DFT results

vdW-DF2 gives Li3 P2 Sb1 Sr3 (space group P-62m) a volume of 25.5 Å³/atom.
PBEsol gives C15 ZrCo2 (space group Fd-3m) a volume of 13.1 Å³/atom. As measured, it has a volume of 13.89 Å³/atom (diffraction).
r²SCAN gives zinc blende GaP a volume of 20.3 Å³/atom. Experiment gives it a volume of 20.24 Å³/atom (diffraction).
r²SCAN gives Zr4InGeN2 (space group P-6m2) a volume of 16.7 Å³/atom.
r²SCAN gives Si3 Ta1 Ti2 (space group P2/m) a volume of 14.7 Å³/atom.
PET-OMAD-S (machine-learned potential) gives Ag2 Cd1 Se3 Si1 Te1 (space group Cm) (biaxial ε∥ = +1.5%, (100) plane) a volume of 26.7 Å³/atom.
r²SCAN predicts that N5 Ta3 Ti1 V1 (space group P3m1) has a volume of 10.2 Å³/atom.
PBEsol predicts that Ag1 F6 Na1 Pt1 (space group P312) has a volume of 15.3 Å³/atom.
r²SCAN predicts that Mg1 Se1 (space group P42/mnm) has a volume of 27.4 Å³/atom.
HSE06+D3(BJ) predicts that rhombohedral As2Te3 (biaxial ε∥ = -0.8%, (0001) plane) has a volume of 25.8 Å³/atom. Experimentally, unstrained As2Te3 (C2/m) has a volume of 28.45 Å³/atom (diffraction).
PET-OMat-S (machine-learned potential) gives C1 Ge2 Sn5 (space group Pmm2) a volume of 27.5 Å³/atom.
PET-OMat-S (machine-learned potential) gives Co1 Ir1 W2 (space group Pmmm) a volume of 14.3 Å³/atom.